DFT results

compound & space group & observed & functional & result \\
\hline
Pd2Ga & Pnma, no. 62 & - & r2SCAN, from the optical spectrum & ħω_p (Drude) 4.83 eV \\
Sr2Cu6P5 & I4/mmm, no. 139 & - & r2SCAN+rVV10, from the Fermi surface & mean intraband plasma frequency 3.11 eV \\
ScNiAs & P6_3mc, no. 186 & - & r2SCAN+rVV10 & average volume per atom 15.3 A^3/atom \\
NaMo3S3 & C2/m, no. 12 & - & r2SCAN+rVV10 & net magnetization 0.00 Bohr magnetons per atom \\
NaCdIn2 & R-3m, no. 166 & - & r2SCAN+rVV10 & total solar absorptance of a smooth, flat surface 13 %; localised surface plasmon Q factor (−ε_1/ε_2) for 633 nm light 2.18; reflectivity at 633 nm 86 %; luminous transmittance in daylight (10 nm film) 22 %; polarization-dependent reflectance difference (633 nm) 2 points \\
ZnSb2O6 & P42/mnm & optical gap 3.38 eV (the weak onset of a forbidden direct transition, at an unstated temperature, from a Tauc plot, on a single crystal) & DFT-r2SCAN & calculated minimum direct energy gap 1.66 eV \\
SrCaZr2O6 & P4_2mc, no. 105 & - & DFT-PBEsol & average volume per atom 13.2 A^3/atom \\
Y3Ag4Si4 & Immm & - & DFT-r2SCAN & average volume per atom 19.2 A^3/atom \\
CaTc2Si2 & I4/mmm, no. 139 & - & DFT-r2SCAN & largest local moment 0.70 μB; spontaneous magnetization 0.00 T; magnitude of the spin polarisation of the Fermi-level density of states 0.0 %; magnetic energy difference ΔE = E_other − E_FM (lowest-energy other order) -6 meV per magnetic atom \\
Ni3TlAs & P-6m2 & - & a learned potential, at 300 K with vibrations, on a structure that the potential relaxed and DFT didn't & volume at room temperature from a machine-learned potential including vibrational effects 14.61 A^3/atom \\
LiSnP & P6_3mc, no. 186 & - & DFT-HSE06 & calculated minimum direct energy gap 1.82 eV \\
LiSrCu2P2 & P-3m1, no. 164 & - & DFT-r2SCAN & calculated density 4.77 g/cm3; decomposition energy ΔE_d (compound minus competing phases) 13 meV/atom; cohesive energy E_c 3.71 eV atom⁻¹; density of states at the Fermi level 0.42 per eV per atom \\
LiBeBO3 & P-1, no. 2 & - & DFT-r2SCAN & static ε_r 5.8 \\
LuAlC & Cmcm & - & r2SCAN+rVV10 & minimum plasma frequency over all directions 2.33 eV; free-carrier plasma frequency along the direction where it is highest 3.54 eV; RMS Fermi velocity v_F,rms 6.55 10⁵ m/s; electron mean free path–resistivity product λρ_0 40.8 10⁻¹⁶ Ω m²; best-axis ρλ product 29.6 10⁻¹⁶ Ω m²; ρ_0λ along the worst transport axis 53.7 10⁻¹⁶ Ω m² \\
TeO2 & P21/c & TeO2 (alpha-TeO2 (paratellurite), P41212): smallest direct gap 3.79 eV (powder, diffuse reflectance spectroscopy) & DFT-HSE06 & calculated minimum direct energy gap 3.27 eV \\
BaPdAl & P2_13, no. 198 & - & DFT-PBEsol & average volume per atom 26.7 A^3/atom \\